First-principles data

As measured, HfTiO4 (orthorhombic, Pbcn) has an optical gap of 3.42 eV (nanostructure, nanocrystalline sputtered film, allowed indirect transition, optical transmission). PBE0 gives the hafnium titanium oxide HfTiO4 (#8) a calculated Eg of 5.47 eV.

PBEsol gives rock-salt LiH ((111) in-plane biaxial strain of -2.4%) an E(ε) − E(0) of 3.127 meV atom⁻¹ and an average of the two in-plane principal stresses (tension taken as positive) of -2.781 GPa.

PBE predicts that Sr2HfRuO6 (I4/m) (+1% biaxial strain in the (100) plane) has a V/N of 13.3 Å3/atom.

r²SCAN predicts that Cs2LiAsI6 (#123) has a near-Fermi-level density of states (DOS, window half-width ≈ 0.2 eV) of 0.348 states/eV per atom.

PBEsol gives Zr2AlN MAX phase a Fermi-level density of states of 0.384 states/eV per atom, an arithmetic mean of the Voigt and Reuss shear moduli of 100.8 GPa, a Hill Young's modulus EH of 247.7 GPa, a single-crystal elastic constant C11 of 281.1 GPa, a single-crystal elastic constant C12 of 83.17 GPa and a single-crystal elastic constant C13 of 95.89 GPa.

r²SCAN gives TaMo (Pm-3m) a V/N of 16.7 Å3/atom.

HSE06 gives the barium titanium oxide Ba3TiO5 (#140) a calculated Eg of 4.12 eV.

r²SCAN gives Ga4Br7 (R-3m) an enthalpy of formation of -0.86 eV atom⁻¹.

r2SCAN+rVV10 predicts that a sheet of HgGeSe2 (remark: doubtful) has an ionisation energy of 5.68 eV.

LDA predicts that TeSe (#154) ((0001) in-plane biaxial strain of +0.8%) (remark: without LO-TO splitting) has an ω_max(Γ) of 178 cm^-1.

LDA predicts that PbHgSeTe (#156) has an enthalpy of formation of -0.12 eV atom⁻¹.

PBE gives the tungsten molybdenum chromium nitride WMo2CrN4 (#164) a V/N of 9.7 Å3/atom.

LDA gives GePbCSn (#156) (remark: doubtful: it includes the strain energy of another functional's geometry) an enthalpy of formation of 0.68 eV atom⁻¹.

PBE+D3(BJ) gives the tin carbide SnC3 (#25) a theoretical density of 5.070 g cm⁻³, a nearest-neighbor distance averaged over all atoms of 1.589 Å, a cell parameter a of 2.898 Å, a lattice parameter b of 6.352 Å, a unit-cell parameter c of 5.507 Å and an average distance from the Sn site to its 3 nearest neighbors of 2.028 Å.

Measurements on CuCl (F-43m) find a band gap of 3.4 eV (4 K). GW (G0W0 from PBE) gives zinc-blende CuCl a calculated Eg^dir of 1.231 eV.

PBEsol gives the indium gallium aluminum oxide In2GaAlO4 (#149) an enthalpy of formation of -1.89 eV atom⁻¹.